Calculated properties

GGA-PBE gives a neutral lithium interstitial defect in phenacite-type Ge₃N₄ (28-atom cell) a theoretical widest gap near the Fermi level of 2.077 eV and a theoretical gap between filled and empty levels of 0.000 eV. In the lab, ZrO2 (P21/c) shows a band gap of 5.5 eV. revTPSS gives monoclinic ZrO₂ in P2₁/c, #14 a theoretical widest gap near the Fermi level of 3.731 eV and a theoretical gap between filled and empty levels of 3.731 eV. GGA-PBEsol predicts that tetragonal ordered Ba₀.₅Sr₀.₅ZrO₃ in I4̄2m, #121 has a theoretical widest gap near the Fermi level of 3.413 eV and a theoretical gap between filled and empty levels of 3.413 eV. PBE+D4 gives a neutral tellurium-site vacancy (site 1 of 4) in trigonal Cd₃SeTe₂ in P3m1, #156 (36-atom cell) a theoretical widest gap near the Fermi level of 0.438 eV and a theoretical gap between filled and empty levels of 0.438 eV. HSE06@PBE gives orthorhombic indium gallium phosphide In₂GaP₃ in Imm2, #44 a theoretical widest gap near the Fermi level of 1.530 eV and a theoretical gap between filled and empty levels of 1.530 eV. In the lab, unstrained AgCl (Fm-3m) shows a band gap of 3.25 eV (indirect). DFT-LDA gives rhombohedral silver chloride AgCl in R3̄m, #166 (under +2.4% of biaxial strain in the (111) plane) a theoretical widest gap near the Fermi level of 0.547 eV and a theoretical gap between filled and empty levels of 0.547 eV. GGA-PBEsol gives oxygen-site phosphorus (next to 3 Sn) in trigonal zirconium tin oxide ZrSnO₄ in P3̄m1, #164 (1 in 16) a theoretical widest gap near the Fermi level of 1.403 eV and a theoretical gap between filled and empty levels of 0.000 eV. Measurements on Mg0.5Zn0.5O (alloy) find a band gap of 4.5 eV (film, metastable solid solution). HSE06@PBE predicts that a neutral fluorine interstitial defect in rhombohedral ordered Mg₀.₅Zn₀.₅O in R3̄m, #166 (28-atom cell) has a theoretical widest gap near the Fermi level of 3.111 eV, a theoretical gap between filled and empty levels of 3.111 eV, a net spin moment of the cell of 1 μB and a largest spin moment on one atom of 0.306 μB. DFT-LDA predicts that a neutral Sc interstitial in ScInGa2O6 in R3 (40-atom cell) has a theoretical widest gap near the Fermi level of 2.337 eV and a theoretical gap between filled and empty levels of 0.000 eV. AM05 gives silicon-site arsenic in orthorhombic strontium calcium silicide SrCaSi in Pnma, #62 (12.5% As) a theoretical widest gap near the Fermi level of 0.363 eV and a theoretical gap between filled and empty levels of 0.000 eV. GGA-PBEsol predicts that trigonal Ga₂AlPAs₂ in P3m1, #156 has a theoretical widest gap near the Fermi level of 0.917 eV and a theoretical gap between filled and empty levels of 0.917 eV. HSE gives tetragonal Al₃As₂Sb in I4̄m2, #119 a theoretical widest gap near the Fermi level of 1.881 eV and a theoretical gap between filled and empty levels of 1.881 eV. PBE0@PBE predicts that rubidium-site cesium in orthorhombic rubidium platinum sulfide Rb₂Pt₃S₄ in Fmmm, #69 (1 in 8) has a theoretical widest gap near the Fermi level of 3.227 eV and a theoretical gap between filled and empty levels of 3.227 eV. GGA-PBEsol gives a neutral zinc-site vacancy in orthorhombic ordered Mg₀.₇₅Zn₀.₂₅O in Cmmm, #65 (32-atom cell) a theoretical widest gap near the Fermi level of 3.555 eV and a theoretical gap between filled and empty levels of 0.000 eV. HSEsol predicts that orthorhombic TiSiO₄ in Cmmm, #65 has a theoretical widest gap near the Fermi level of 2.618 eV and a theoretical gap between filled and empty levels of 2.618 eV. Measurements on undoped MnBi2Te4 (R-3m) find a band gap of 0.17 eV (single crystal, 30 K, infrared interband onset). PBE+D3(BJ) predicts that manganese-site lead in rhombohedral manganese bismuth telluride MnBi₂Te₄ in R3̄m, #166 (1 in 4) has a theoretical widest gap near the Fermi level of 0.482 eV and a theoretical gap between filled and empty levels of 0.482 eV. optB88-vdW gives HfSnS4 in P-3m1 a theoretical widest gap near the Fermi level of 1.022 eV and a theoretical gap between filled and empty levels of 1.022 eV. optB88-vdW predicts that hafnium-site indium (next to 6 S) in trigonal ordered HfS₁.₅Se₀.₅ in P3m1, #156 (1 in 8) has a theoretical widest gap near the Fermi level of 0.606 eV and a theoretical gap between filled and empty levels of 0.000 eV. r²SCAN predicts that tetragonal ordered Si₂.₅Ge₀.₅N₄ in I4̄, #82 has a theoretical widest gap near the Fermi level of 4.274 eV and a theoretical gap between filled and empty levels of 4.274 eV. GGA-PBE predicts that Zn substituting for Li in LiSrTiH6 in F-43m (1 in 4) (remark: doubtful: the cell isn't fully relaxed) has a theoretical widest gap near the Fermi level of 1.436 eV and a theoretical gap between filled and empty levels of 0.000 eV. Experiment gives undoped AlAs (F-43m) a band gap of 2.17 eV (300 K, indirect). r²SCAN predicts that aluminum-site lead in orthorhombic aluminum arsenide AlAs in Imm2, #44 (under -1.5% of biaxial strain in the (110) plane, 1 in 16) has a theoretical widest gap near the Fermi level of 0.810 eV and a theoretical gap between filled and empty levels of 0.000 eV. r²SCAN gives oxygen-site nitrogen (site 2 of 5) in monoclinic tantalum vanadium oxide TaVO₅ in P2₁/m, #11 (5% N) a theoretical widest gap near the Fermi level of 0.470 eV and a theoretical gap between filled and empty levels of 0.470 eV. PBE0 predicts that trigonal ordered MoS₀.₅Se₁.₅ in P3m1, #156 has a theoretical widest gap near the Fermi level of 1.905 eV and a theoretical gap between filled and empty levels of 1.905 eV. GGA-PBE predicts that monoclinic indium gallium aluminum nitride In₂GaAl₃N₆ in Cm, #8 has a theoretical widest gap near the Fermi level of 1.492 eV and a theoretical gap between filled and empty levels of 1.492 eV.